Calculated properties

AM05 predicts that CsAgTe [P-6m2] has a calculated band gap of 0.47 eV.
HISS+SOC gives Al<sub>2</sub>Ta<sub>3</sub> [P4/mbm, tetragonal] a calculated band gap of 0.00 eV.
DSH gives BiScO<sub>3</sub> [Cc, monoclinic] a calculated band gap of 4.45 eV.
PBE0-1/3 gives Ti<sub>2</sub>Na<sub>2</sub>RbCsO<sub>6</sub> [Amm2, orthorhombic] (+2.4% uniaxial strain along [100]) a calculated band gap of 6.88 eV.
hybrid DFT (HSE06) predicts that Ga<sub>2</sub>BNAs<sub>2</sub> [Cm, monoclinic] has a calculated band gap of 0.00 eV.
hybrid DFT (HSE06) predicts that Ga<sub>2</sub>FeMn [P4/mmm, tetragonal] has a calculated band gap of 0.00 eV.
hybrid DFT (HSE06) predicts that Pd<sub>5</sub>ZrAs [P4/mmm, tetragonal] has a calculated band gap of 0.00 eV.
OFR2 gives GaZn<sub>2</sub>Ag<sub>4</sub> [Cmmm, orthorhombic] a calculated band gap of 0.00 eV.
DFT-PBEsol predicts that Ga<sub>2</sub>MoVZr<sub>2</sub> [P-4m2, tetragonal] has a calculated band gap of 0.00 eV.
WC gives ZnAgCd [P-6m2, hexagonal] a calculated band gap of 0.00 eV.
DFT-PBEsol gives GaAgSc<sub>2</sub> [Fm-3m, cubic] a calculated band gap of 0.00 eV.
LDA+U predicts that V<sub>2</sub>PbSrO<sub>8</sub> [P-3, trigonal] (on the lattice of SrGeV2O8) has a calculated band gap of 2.78 eV.
DFT (r2SCAN) gives Ca<sub>2</sub>SiGeO<sub>6</sub> [Fm-3m, cubic] (on the lattice of Sr2SiGeO6) a calculated band gap of 2.09 eV.
hybrid DFT (HSE06) predicts that Co<sub>2</sub>ReTi<sub>3</sub> [P4/mmm, tetragonal] has a calculated band gap of 0.00 eV.
As measured, H2CdO2 (P-3m1) has a band gap of 4.45 eV (nanostructure, 40 nm, optical absorption). evGW@r2SCAN gives H2CdO2 [Cm] a calculated band gap of 4.52 eV.
DFT (r2SCAN) predicts that Al<sub>9</sub>Ni<sub>2</sub>Sr [P6/mmm, hexagonal] has a calculated band gap of 0.00 eV.